First-principles data

LiLaIn6 (P4/mmm), +2% uniaxial strain along [110]
functional: MACE-MPA-0 (machine-learned potential)
atomic volume: 26 A^3/atom

Ge<sub>5</sub>Si (P3m1, trigonal), pressure: 0.5 GPa
functional: PET-OMat-S (machine-learned potential)
atomic volume: 23 A^3/atom

zincblende CdTe
functional: PBEsol
Voigt–Reuss–Hill shear modulus: 14.16 GPa
aggregate Young's modulus Y (VRH): 38.12 GPa
elastic stiffness constant C<sub>11</sub>: 52.73 GPa
elastic stiffness constant C<sub>12</sub>: 35.59 GPa
elastic stiffness constant C<sub>44</sub>: 19.82 GPa
lab value: shear modulus = 14.2 GPa, Young's modulus = 36.5 GPa (polycrystal, 298 K, hot-pressed Irtran), C11 = 53.3 GPa (zinc blende), C12 = 36.8 GPa (cubic, single crystal), C44 = 20.4 GPa (cubic)

PdBe<sub>5</sub> (F-43m, cubic), -1% (110) biaxial strain
functional: PBEsol
D(E) averaged from about 0.2 eV below to about 0.2 eV above E<sub>F</sub>: 0.142 states/eV per atom

GaNa<sub>3</sub>F<sub>6</sub> (Fm-3m, cubic)
functional: AM05
remark: doubtful
hole effective mass m<sub>h</sub>* harmonically averaged over directions: 3.226 m₀

GaAgPtMn (F-43m, cubic)
functional: LDA
atomic volume: 14 A^3/atom

VTeSe (P3m1, trigonal), in the unit cell of NiTeSe
functional: PBE+D3(BJ)
average nearest-neighbor distance: 2.509 Å
⟨d<sub>NN</sub>⟩ (V site, 6-fold coordination): 2.540 Å

fluorite CdF<sub>2</sub> (Fm-3m, cubic)
functional: LDA
atomic volume: 12 A^3/atom
lab value: volume = 13.03 Å³/atom (diffraction)

Bi<sub>3</sub>ScO<sub>6</sub> (R3, rhombohedral)
functional: PBE
formation energy per atom: -1.7 eV atom⁻¹

Nb<sub>3</sub>AsP<sub>2</sub> (Imm2, orthorhombic), uniaxial [100] strain of +1%
functional: BLYP
calculated band gap: 0.0 eV

SnZnNiCo (P4mm, tetragonal), +1.2% (001) biaxial strain
functional: PBEsol
D(E) averaged from about 0.2 eV below to about 0.2 eV above E<sub>F</sub>: 0.591 states/eV per atom
spin polarization near E<sub>F</sub>: 7.36 %
maximum local spin moment: 0.668 μB

B2 PdAl (Pm-3m, cubic), uniaxial [110] strain of +1.6%
functional: PET-OMAD-S (machine-learned potential)
atomic volume: 14 A^3/atom

Ni<sub>3</sub>TiSi<sub>3</sub>Ge (Pm, monoclinic)
functional: PBE
mean distance between the Ni site and its first-shell neighbors: 2.560 Å

Ga<sub>4</sub>In<sub>4</sub>As<sub>3</sub>Sb<sub>5</sub> (Pmm2, orthorhombic)
functional: PBEsol
unit-cell edge length a: 4.350 Å
b lattice parameter: 4.356 Å
c lattice constant: 24.64 Å
ρ: 5.591 g/cm³
average nearest-neighbor distance: 2.620 Å

MnCr<sub>3</sub>P<sub>4</sub>O<sub>16</sub> (Pm, monoclinic)
functional: r²SCAN
net spin moment: 0.5 μB/atom

Ag3NbS4 (P-43m)
functional: r²SCAN
K<sub>0</sub>: 25 GPa